compound & space group & system & functional & result & expt. \\
\hline
AgSbS$_2$ (silver antimony disulfide) & R3m & - & vdW-DF & theoretical minimum vertical band gap 1.388 eV & AgSbS2 (miargyrite, monoclinic, Cc): band gap = 1.72 eV (powder, diffuse reflectance spectroscopy) \\
ZrTiSe4 & I-4m2 & -1.5% uniaxial strain along [100] & DFT-PBEsol & average DOS within approximately ±0.2 eV of the Fermi level 0.270 states/eV per atom; strain-induced change in total energy 3.123 meV atom⁻¹; applied uniaxial stress (σ > 0 for tension) -2.804 GPa & - \\
CsLaNF & R3m & +3% uniaxial strain along [11-20] & DFT-PBE & strain-induced change in total energy 4.442 meV atom⁻¹; applied uniaxial stress (σ > 0 for tension) 2.088 GPa & - \\
ordered AlP$_{0.5}$As$_{0.5}$ & P3m1 & - & DFT-PBEsol & cell length a 3.934 Å; lattice parameter c 6.463 Å; theoretical density 3.065 g cm⁻³; mean nearest-neighbour distance 2.395 Å; minimum first-shell coordination distance d$_{min}$ of Al 2.378 Å; maximum first-shell Al–neighbour separation r$_{max}$ 2.463 Å & - \\
defect chalcopyrite HgAl$_2$Se$_4$ & I$\bar{4}$ & +3% biaxial strain in the (110) plane, other dimensions held & HSE06@PBE & theoretical band gap 2.20 eV & - \\
Rb4SnO4 & P-1 & +3% uniaxial strain along [100], other dimensions held & WC & conduction-band effective mass 0.41 m₀ & - \\
MgAg$_2$Al & Fm$\bar{3}$m & - & DFT (LDA) & V/N 16.0 Å3/atom & - \\
Sr2HfRuO6 & P4/mmm & at 5 GPa & DFT-PBE & average DOS within approximately ±0.2 eV of the Fermi level 0.458 states/eV per atom & - \\
Ni$_2$Cu & I4/mmm & -1% biaxial strain in the (001) plane & DFT-PBEsol & V/N 10.6 Å3/atom & - \\
wurtzite aluminium arsenide & - & - & r²SCAN+rVV10 & softest optical mode frequency at q = 0 (negative if unstable) 75.48 cm^-1 & - \\
GaS (gallium monosulfide) & - & two-dimensional crystal, +1.5% biaxial strain in its plane & HSE06@PBE & CBM depth below vacuum 3.53 eV & - \\
BiSbTe3 & - & sheet, +1% biaxial strain in its plane & HSE06@PBE & theoretical band gap 1.14 eV & - \\